Computed values

When alpha-molybdenum monoboride is calculated with r2SCAN, the volume is 10.3 Å³ per atom. In the lab, MoB (I41/amd) shows a volume of 10.23 Å³/atom (diffraction). When Ag2AcLu [Fm-3m, No. 225] is calculated with r2SCAN, the net magnetic moment is 0.00 μB per atom. When the Ir/Re/Ru(0001) surface (T = 80 °C, p = 100 Pa) is calculated with PBE (remark: counted from water less hydrogen), the energy of adsorbed O is 1.42 eV. We ran HSE06 defect energies in mass action on 4H-SiC, doped with 10^17.58 cm⁻³ Al, grown at 1400 °C with anion share 1 and 10^−1 bar of hydrogen, annealed at 1400 °C (remark: hydrogen from H2 or its compound with the anion, whichever gives it the lower chemical potential) and found that its log10 of the holes per cm³ is 16.77 and its supersaturation is -0.953 eV. We ran PBEsol with a tuned U on a hole carrier in rutile-phase SnO2 with applied lattice strains of 0% and +2.5% and found that its self-trapping energy is 0.186 eV, its hopping barrier is 0.392 eV and its optical depth is 1.54 eV. We ran HSE (25% exact exchange, 33% in cubic BN) defect energies in mass action on BAs, doped with 10^18 cm⁻³ Be, grown at 900 °C with anion share 1 and found that its log10 of the holes per cm³ is 17.84, its log10 of the solubility per cm³ is 18.97 and its supersaturation is -0.456 eV. We ran r2SCAN on SnLi2TeO6 [C2, No. 5] and found that its volume is 11.7 Å³ per atom. When SnLi2TeO6 (Pnn2) is measured, the volume is 10.89 Å³/atom (diffraction). We ran PBE on the (001) facet of BiPd2CsSb [I4mm, No. 107] and found that its surface energy is 0.20 J/m². We ran vdW-DF3-opt2 on La2PI2 [P-3m1, No. 164] and found that its density is 5.40 g/cm³, its energy above competing phases is -47 meV/atom and its states at Fermi level is 0.38 per eV per atom. We ran r2SCAN on Ni4MgAs2 [P42/mnm, No. 136] and found that its formation energy is -0.32 eV per atom. When ordered Cs0.5Li0.5H [P4/mmm, No. 123] is calculated with r2SCAN, the formation energy is -0.19 eV per atom. When GaAs with 10^17.9 germanium dopant atoms per cubic centimetre, synthesized at 1000 °C with the anion share set to 0 is calculated with HSE (33% exact exchange) with charged-cell correction, the acceptor level is 0.0522 eV. We ran r2SCAN on rubidium fluoroborate [F-43m, No. 216] and found that its volume is 16.6 Å³ per atom. As measured, RbBF4 (Pnma) has a volume of 15.61 Å³/atom (diffraction). We ran PBEsol on Ru: the Ru(0001) surface with 2 O and 1 H added, structure 2858a2 and found that its energy from the start is -0.36 eV. When Be-doped (10^17.9 cm⁻³) GaAs alloyed with 40% GaP and grown at 600 °C with an anion share of 0.7 is calculated with HSE (33% exact exchange) defect and phase energies in mass action, the supersaturation is -0.229 eV. When LiBO2 [I-42d] is calculated with r²SCAN+rVV10, the volume is 7.1 Å³ per atom. Experiment gives LiBO2 (P21/c) a volume of 9.26 Å³/atom (diffraction).